Q: What does r2SCAN+D3(BJ)-ATM give for C6H18BGaO (space group P21/c) (at 0.5 GPa)?
A: The V/N is 8.1 A^3/atom.
Experimentally, C6H18BGaO (P21/c) at ambient pressure has a volume of 9.26 Å³/atom (190 K, diffraction).

Task: estimate the r2SCAN meta-GGA result for InB6N4As3 (space group Imm2) (in the InB6N4P3 lattice).
Answer: average nearest-neighbour interatomic distance 1.775 Å and mean distance between the arsenic site and the 4 closest atoms 1.939 Å

Task: estimate the r2SCAN+rVV10 result for AlB5N4P2 (space group P-6m2).
Answer: V/N 12.0 A^3/atom

Q: What does MS2 give for SrMgZnSi2 (space group I-4) (remark: doubtful: it includes the strain energy of another functional's geometry)?
A: The total-energy difference E − E(ordered I-4m2) is 2.352 meV/atom.

Task: estimate the DFT (PBEsol) result for Pd3Si4 (space group R-3m).
Answer: heat of formation -0.40 eV per atom

Q: What does r2SCAN meta-GGA give for Sc3IrRhPb (space group I4/mmm) (80% unlike-species pairs, I4/mmm ordering)?
A: The heat of formation is -0.89 eV per atom.

Task: estimate the HSE06 hybrid DFT result for PbCd2ZnSe4 (space group P1) (46% unlike-species pairs, Cm ordering).
Answer: lattice constant a 4.294 Å, lattice constant b 8.039 Å, unit-cell parameter c 8.172 Å, mass per unit volume 5.785 g cm⁻³ and average nearest-neighbour interatomic distance 2.593 Å

Task: estimate the r2SCAN+D4 result for C14N2H6TeSe (space group P1) (remark: doubtful: the result may have an error that comes from the set-up or the analysis).
Answer: electron band mass 0.46 m_0

Task: estimate the DFT (PBEsol) result for Nb5CrMn4 (space group P4/mmm) (-4.5% biaxial strain in the (001) plane).
Answer: net magnetization 0.00 μ_B/atom

Task: estimate the DFT (PBEsol) result for La6Co2Mn (space group P-31m).
Answer: minimum optical phonon frequency ω_min at the Γ point (imaginary modes negative) -87.66 cm⁻¹

Q: What does PBEsol+SOC give for FeSi-type manganese monosilicide?
A: The net magnetization is 0.49 μ_B/atom.
In the lab, it shows a saturation moment per atom of 0.2 μB (magnetization measurement).

Q: What does HSE06 hybrid DFT give for Ruddlesden-Popper strontium orthostannate (space group I4/mmm) (under 6 GPa)?
A: The theoretical Eg (direct) is 5.345 eV and the hole effective mass mh* harmonically averaged over directions is 1.326 m_0.
As measured, Sr2SnO4 (Cmce) at ambient pressure has an optical gap of 4.6 eV (roughly, at an unstated temperature, by optical absorption).

Task: estimate the r2SCAN+D3(BJ) result for C6H9AlF3NO (space group P21/c).
Answer: theoretical Eg (direct) 4.011 eV

Task: estimate the DFT (PBEsol) result for MgCdY6Al4 (space group P4/mmm).
Answer: bulk modulus K 62 GPa

Task: estimate the DFT (PBEsol) result for thortveitite-type indium disilicate (-1.6% [001] uniaxial strain).
Answer: theoretical Eg (direct) 2.838 eV

Q: What does r2SCAN+rVV10 give for C10H4N2S2 (space group P21/c) (+3% (010) biaxial strain)?
A: The V/N is 12.5 A^3/atom.
In the lab, unstrained C10H4N2S2 (P21/c) shows a volume of 12.86 Å³/atom (293 K, diffraction).